* O6 Sn2 Ti1 Zr1 (I4mm): PBEsol (remark: doubtful) effective mass of electrons 0.32 m0
* Ni2 P1 Sn1 (Pnma): PBE formation energy -0.4 eV atom⁻¹
* TiAg (Pm-3m): PBE crystallographic density Dx 7.311 g/cm3, average nearest-neighbor distance 2.843 Å, unit-cell parameter a 3.283 Å, average of the 8 shortest interatomic distances from the Ti site 2.843 Å
* Cu1 In1 (Pm-3m), in the AgIn lattice: PBE average nearest-neighbor distance 3.046 Å, average of the 8 shortest interatomic distances from the Cu site 3.046 Å
* C5 Ti2 V2 W1 (R3m), +2.4% biaxial strain parallel to (0001): PBE unit-cell parameter a 3.093 Å, c-axis lattice parameter 36.51 Å, crystallographic density Dx 7.271 g/cm3, average nearest-neighbor distance 2.151 Å, d_min(C–first shell) 2.101 Å, maximum first-shell bond length around carbon 2.190 Å
* Hg3 Mg1 S3 Se1 (Pm), -2% biaxial strain parallel to (001): optB88-vdW calculated direct gap Eg,dir 0.183 eV
* ordered Ge0.2Si0.8C (R3m), +1.5% biaxial strain parallel to (0001): GFN1-xTB (tight binding) calculated direct gap Eg,dir 3.059 eV
* Ag2PdBr4 (P4/mmm): PBEsol cell volume per atom 25 Å3/atom
* ordered Sn0.5Ge0.5Se2, two-dimensional crystal, strained +1.2% along both in-plane axes: PBEsol average nearest-neighbor distance 2.601 Å, vertical distance between the top and bottom atoms 3.091 Å, d_min(Ge–first shell) 2.571 Å, maximum first-shell bond length around germanium 2.600 Å
* Cd1 Mg3 Se6 Zn2 (P31m): PBEsol cell volume per atom 25 Å3/atom
* C1 N2 Nb2 Ti1 (Imm2), +0.75% uniaxial strain parallel to [001]: PET-OMAD-S (machine-learned potential) cell volume per atom 10 Å3/atom
* ordered Sc0.5In0.5N (R-3m): PBEsol calculated electronic band gap 1.8 eV
* hexagonal close-packed rhenium: r²SCAN (remark: doubtful) avg. Fermi velocity vF 5.301 10⁵ m/s
* ordered Sn0.25Si0.625Ge0.125 (P3m1): r²SCAN unit-cell parameter a 4.057 Å, c-axis lattice parameter 13.38 Å, crystallographic density Dx 3.922 g/cm3, average nearest-neighbor distance 2.450 Å, d_min(Si–first shell) 2.382 Å, maximum first-shell bond length around silicon 2.600 Å
* Fe5Co4Ni (R-3m): MACE-MPA-0 (machine-learned potential) bulk modulus 199 GPa
* Hf1 N3 Ti1 Zr1 (Imm2): PBEsol formation energy -1.9 eV atom⁻¹
* Co4 Hf1 Si4 Ta1 (Cmmm): PBE calculated electronic band gap 0.0 eV
* ordered Hf0.5Zr0.5O2 (P-4m2), +1.6% uniaxial strain parallel to [001]: PBEsol static dielectric constant κ 66; vs experiment: Hf0.5Zr0.5O2 (ferroelectric orthorhombic, Pca21): static permittivity = 40 (film, 10 nm, C-V measurement)
* Al1 In1 N4 Sc2 (Cm), at 5 GPa: PBE lowest q = 0 optical phonon frequency ν_opt (minus sign if imaginary) 150.6 cm⁻¹, average electronic part of the relative permittivity 8.616
* In2 N1 P1 (P3m1): MACE-MPA-0+D3(BJ) (machine-learned potential) cell volume per atom 20 Å3/atom
* Hf1 S6 Sn1 Ta1 (P3m1): LDA density of states N(E) averaged over approximately EF ± 0.2 eV 0.254 states/eV per atom
* Al1 Ga1 In1 N3 (Cc): PET-OMAD-S (machine-learned potential) lowest q = 0 optical phonon frequency ν_opt (minus sign if imaginary) 115.4 cm⁻¹
* Fe1 Li1 O8 S2 (C2/m), +1.5% biaxial strain parallel to (100): PBE maximum local spin moment 4.013 Bohr magnetons; vs experiment: unstrained Fe1 Li1 O8 S2 (P21/c): ordered moment = 4.33 μB (for Fe, 1.85 K, neutron powder diffraction)
* MnO2 (I41/amd): PET-OMat-S (machine-learned potential) (remark: not the ground state) cell volume per atom 11 Å3/atom; vs experiment: MnO2 (P42/mnm): volume = 9.21 Å³/atom (diffraction)
* FeMnPtNi (Pmmm): PBE (remark: not the ground state) total magnetic moment per atom 1.4 μB/atom
* Co1 Ir2 Pd1 Si8 (R-3m): PBE density of states N(E) averaged over approximately EF ± 0.4 eV 0.289 states/eV per atom
* C3 Co7 Zn5 (Pmma): PBE formation energy 0.1 eV atom⁻¹
* K1 O6 Ti1 Zr2 (Amm2): PBEsol crystallographic density Dx 4.362 g/cm3, average nearest-neighbor distance 2.064 Å, unit-cell parameter a 8.193 Å, unit-cell parameter b 5.653 Å, c-axis lattice parameter 6.007 Å, average of the 6 shortest interatomic distances from the Zr site 2.094 Å
* La2CH2 (I-4m2), at 6 GPa: SevenNet-l3i5+D3(BJ) (machine-learned potential) cell volume per atom 21 Å3/atom
* C4 Pb1 Sn1 Ta4 (P3m1): PBEsol formation energy 0.2 eV atom⁻¹
* Fe2 Ni2 Pd1 Pt1 (P2/m): PBE density of states N(E) averaged over approximately EF ± 0.2 eV 0.865 states/eV per atom, spin polarization around the Fermi energy -57.93 %, maximum local spin moment 2.901 Bohr magnetons
* pyrite-type ruthenium diselenide: GW (G₀W₀@PBE) (remark: doubtful: the gap is so narrow that the bands may be crossed or inverted) calculated electronic band gap 0.0 eV; vs experiment: band gap = 0.76 eV (single crystal, optical absorption)